Simulation summary

Hg2SeTe (space group R-3m)
functional: PBEsol
density of electronic states g(E) within roughly 0.2 eV on either side of the Fermi level: 0.602 states/eV per atom
average Fermi velocity: 6.333 10⁵ m/s

MoNi2Cu (space group Fm-3m)
functional: LDA
density of electronic states g(E) within roughly 0.2 eV on either side of the Fermi level: 1.057 states/eV per atom
average Fermi velocity: 2.010 10⁵ m/s

Hf2CSi (space group Pmmn, #59), under an applied pressure of 6 GPa
functional: r2SCAN+SOC
density of electronic states g(E) within roughly 0.2 eV on either side of the Fermi level: 0.208 states/eV per atom

SiC (space group P63/mmc)
functional: PBEsol
density of electronic states g(E) within roughly 0.2 eV on either side of the Fermi level: 0.115 states/eV per atom

TiNiGe2 (space group Pmn2_1, #31), (001) plane strained biaxially by -2.25%, remaining dimensions unchanged
functional: r2SCAN
density of electronic states g(E) within roughly 0.2 eV on either side of the Fermi level: 0.350 states/eV per atom
ΔE vs. the undeformed cell: 13.19 meV atom⁻¹
average in-plane stress (tensile positive): -6.383 GPa

purple gold (Al2Au)
functional: PBE
density of electronic states g(E) within roughly 0.2 eV on either side of the Fermi level: 0.310 states/eV per atom
average Fermi velocity: 10.95 10⁵ m/s

GePbCSn (space group Pmm2)
functional: LDA
density of electronic states g(E) within roughly 0.2 eV on either side of the Fermi level: 0.268 states/eV per atom
average Fermi velocity: 6.414 10⁵ m/s

HfTiNb2N4 (space group P2/m, #10), +1.5% (001) biaxial strain
functional: LDA
density of electronic states g(E) within roughly 0.2 eV on either side of the Fermi level: 0.399 states/eV per atom

Ti3VSi2Ge2 (space group Pmmm, #47), under an applied pressure of 12 GPa
functional: revPBE
density of electronic states g(E) within roughly 0.2 eV on either side of the Fermi level: 0.620 states/eV per atom

LaSc2N3 (space group P-3m1, #164), lattice fixed to that of YSc2N3
functional: PBE
remark: doubtful
density of electronic states g(E) within roughly 0.2 eV on either side of the Fermi level: 0.054 states/eV per atom

Lu6AuCd (space group Pm-3, #200), under an applied pressure of 6 GPa
functional: PW91
density of electronic states g(E) within roughly 0.2 eV on either side of the Fermi level: 1.150 states/eV per atom

WTiO4 (space group P-6m2), on the lattice of WMoO4
functional: LDA
remark: doubtful
density of electronic states g(E) within roughly 0.2 eV on either side of the Fermi level: 0.156 states/eV per atom

MnSn2 (space group I4/mcm)
functional: LDA
density of electronic states g(E) within roughly 0.2 eV on either side of the Fermi level: 0.583 states/eV per atom
spin polarization near EF: -31.31 %
maximum atom-resolved spin moment: 2.036 μB
measured: ordered moment 2.33 μB (for Mn, neutron diffraction)

hexagonal ReB2 (space group P63/mmc)
functional: PBEsol+SOC
density of electronic states g(E) within roughly 0.2 eV on either side of the Fermi level: 0.219 states/eV per atom

In2NP (space group P3m1, #156)
functional: PBEsol
density of electronic states g(E) within roughly 0.2 eV on either side of the Fermi level: 0.128 states/eV per atom

Li2AgPb (space group F-43m)
functional: AM05
density of electronic states g(E) within roughly 0.2 eV on either side of the Fermi level: 0.276 states/eV per atom
average Fermi velocity: 9.854 10⁵ m/s

Be3CuO4 (space group Amm2, #38)
functional: PBE
density of electronic states g(E) within roughly 0.2 eV on either side of the Fermi level: 0.310 states/eV per atom
spin polarization near EF: -78.74 %
maximum atom-resolved spin moment: 0.572 μB

Hf3TiN4 (space group Pm-3m, #221), +2.4% strain applied along the [111] axis
functional: PW91
density of electronic states g(E) within roughly 0.2 eV on either side of the Fermi level: 0.370 states/eV per atom

Mn2Fe3 (space group Fmmm, #69), (001) plane strained biaxially by -3.6%, remaining dimensions unchanged
functional: optB88-vdW
density of electronic states g(E) within roughly 0.2 eV on either side of the Fermi level: 1.238 states/eV per atom
spin polarization near EF: 31.86 %
maximum atom-resolved spin moment: 1.921 μB

ThFe2H2 (space group P6/mmm, #191)
functional: PBEsol
density of electronic states g(E) within roughly 0.2 eV on either side of the Fermi level: 0.794 states/eV per atom
spin polarization near EF: -47.53 %
maximum atom-resolved spin moment: 1.141 μB

TaSi2 (space group I4/mmm, #139)
functional: SCAN
density of electronic states g(E) within roughly 0.2 eV on either side of the Fermi level: 0.271 states/eV per atom

LiHg3O2 (space group R-3m, #166)
functional: LDA
density of electronic states g(E) within roughly 0.2 eV on either side of the Fermi level: 0.205 states/eV per atom
elastic tensor component C11: 123.6 GPa
elastic tensor component C12: 131.6 GPa
elastic tensor component C13: 50.40 GPa
elastic tensor component C33: 88.27 GPa
elastic tensor component C44: 5.42 GPa

antiperovskite Mn3GaC (space group Pm-3m)
functional: LDA
density of electronic states g(E) within roughly 0.2 eV on either side of the Fermi level: 0.790 states/eV per atom
spin polarization near EF: -39.51 %
maximum atom-resolved spin moment: 1.478 μB
measured: ordered moment 1.8 μB (for Mn, neutron diffraction)

B2 PtAl (space group Pm-3m, #221)
functional: PBEsol
density of electronic states g(E) within roughly 0.2 eV on either side of the Fermi level: 0.335 states/eV per atom
average Fermi velocity: 9.369 10⁵ m/s